[r2SCAN+D3(BJ)] ordered In0.25Ga0.75As0.625Sb0.375 (P3m1), S incorporated on the As sublattice (site 3 of 5), on 1 of 15 sublattice sites (remark: doubtful: the moment doesn't fit the electron count, so bands are partly filled on this k-mesh): M_tot per cell = 0.572 μ_B, max. atomic spin moment ms = 0.048 μ_B
[HSE06 hybrid DFT] Zr2Se (P63/mmc), Cl substituting for Se, 1 in 8: average DOS within approximately ±0.4 eV of the Fermi level = 0.537 states/eV per atom
[HSEsol] LaCrS3 (Pnma), (010) surface, 5.7 Å film: max. atomic spin moment ms = 2.957 μ_B
[r2SCAN meta-GGA] spinel HgCr2Se4: cell parameter a = 10.83 Å [experiment: a = 10.743 Å (spinel)]
[DFT (PBEsol)] InAl3As2Sb2 (P3m1), (11-20) surface, 6.4 Å film: E_vac − E_VBM = 5.06 eV
[PET-OMAD-S (machine-learned potential)] Sr2Mg3GaSn4 (P-4m2), neutral Sr-on-Mg antisite (5-fold site), 30-atom supercell, referenced to the pure elements: E_f = 0.56 eV
[r2SCAN+D3(BJ)-ATM] Y8C3NSe4 (R-3m), P incorporated on the Se sublattice (site 1 of 2), on 1 of 8 sublattice sites (remark: doubtful: it includes the strain energy of another functional's geometry): ΔE_sub = 1.15 eV
[r2SCAN+D3(BJ)] ordered BaPt2As0.25P0.75 (C222): average DOS within approximately ±0.4 eV of the Fermi level = 0.338 states/eV per atom, E_mix (ref. BaPt2P and BaPt2As, both I41/amd) = -4.017 meV atom⁻¹
[r2SCAN+D3(BJ)] ScGa3Al3N7 (R3m): static k value = 31.0
[HSE06+D3] MgBi2F12 (P-1), freestanding sheet, 1L: mean nearest-neighbor separation = 1.975 Å, thickness d from the bottommost to the topmost atom = 7.617 Å, cell parameter a = 5.143 Å, cell length b = 5.477 Å
[vdW-DF-C09] Sr2CuO3 (Immm): volume per atom = 14.3 Å3/atom [experiment: volume = 14.54 Å³/atom (diffraction)]
[HISS+SOC] Li4CuNBr2 (100) surface (Immm), 5.5-Å-thick slab: E_vac − E_VBM = 3.77 eV
[r2SCAN meta-GGA] CaAuF4 (I4/mcm), neutral missing F atom, 24 atoms per supercell: average outward displacement of the defect's nearest neighbors = -0.136 Å, maximum host-atom displacement = 0.619 Å
[HSE06 hybrid DFT] Ti2TaCu6 (10-10) surface (P6/mmm), 12.6-Å-thick slab (remark: doubtful: it includes the strain energy of another functional's geometry): surface formation energy = 2.23 J/m2
[r2SCAN+SOC] ordered HfSb0.25As0.25P0.5 (11-20) surface (P-6m2), 9.3-Å-thick slab: calculated electronic band gap = 0.00 eV
[r2SCAN+SOC] Sr2Cu3ZnSn4 (C222), Al incorporated on the Sn sublattice (site 1 of 3), on 1 of 12 sublattice sites: average DOS within approximately ±0.4 eV of the Fermi level = 0.342 states/eV per atom